1. tetragonal Ti₃Ru₂Al (space group P4/mmm): DFT (PBEsol) mean atomic volume 14.6 Å^3/atom
2. C15 HfW₂ (space group Fd3̄m), [111] axis strained uniaxially by -1%: DFT (PBEsol) basal-plane ρe-ph at 300 K 10.91 micro-ohm cm, c-axis electron-phonon resistivity at 300 K 10.80 micro-ohm cm, λe-ph 0.212, mean free path of electrons at 300 K 15.21 nm
3. AlInP2 (space group P-4m2): DFT (PBE) G_Hill 38.34 GPa, Hill-averaged Young's modulus 97.44 GPa, maximum phonon frequency at Γ (simulation cell) 398.4 cm⁻¹, energy of mixing ΔE_mix (reference states: InP and AlP, both in space group F4̄3m) 15.57 meV atom⁻¹, isotropic Poisson ratio (VRH) 0.271, polycrystalline longitudinal sound velocity 5.812 km s⁻¹
4. tetragonal ZnCdTe₂ (space group P4̄m2): DFT (PBEsol) incompressibility 46 GPa
5. gamma-TiAl (space group P4/mmm), external pressure of 4 GPa: DFT (PBEsol) lattice constant a 2.766 Å, cell length c 3.996 Å, crystal density 4.066 g cm⁻³, mean nearest-neighbour distance 2.766 Å, min. Al–1NN distance 2.766 Å, longest Al–X distance (X = first-shell neighbor) 2.796 Å; vs experimental value: TiAl (tetragonal P4/mmm): a = 2.826, c = 4.074 Å (phase in multiphase Dy-doped Ti-Al alloy, XRD Rietveld refinement); TiAl (γ, P4/mmm) at ambient pressure: density = 3.83 g/cm³
6. fluorite-type CoSi₂: r2SCAN meta-GGA density of states N(E) averaged over approximately EF ± 0.2 eV 0.320 states/eV per atom, ⟨vF⟩ 7.998 10⁵ m/s
7. B2 CoAl, biaxially strained by +1.5% in the (111) plane: DFT (PBEsol) mean atomic volume 11.5 Å^3/atom
8. B2 ScRu (space group Pm3̄m): r2SCAN meta-GGA density of states N(E) averaged over approximately EF ± 0.2 eV 0.790 states/eV per atom, ⟨vF⟩ 5.918 10⁵ m/s, G_Hill 56.20 GPa, Hill-averaged Young's modulus 150.0 GPa, C11 259.4 GPa, C12 97.17 GPa; vs experimental value: Young's modulus = 155 GPa (B2)
9. trigonal In₂GaN₃ (space group P3̄m1): r2SCAN meta-GGA (remark: without LO-TO splitting) highest-frequency Γ mode without LO–TO splitting 585 cm⁻¹
10. perovskite KMgF₃, external pressure of 3 GPa: DFT (PBEsol) me* 0.51 m0
11. tetragonal Ru₂GeSi (space group P4/mmm): DFT (PBE) ρ0λ within the basal plane 14.06 10⁻¹⁶ Ω m², (ρλ)_c 18.11 10⁻¹⁶ Ω m²
12. hcp Zn (space group P6₃/mmc), external pressure of 15 GPa: DFT-LDA mean atomic volume 11.9 Å^3/atom; vs experimental value: Zn (P63/mmc) at ambient pressure: volume = 15.21 Å³/atom (diffraction)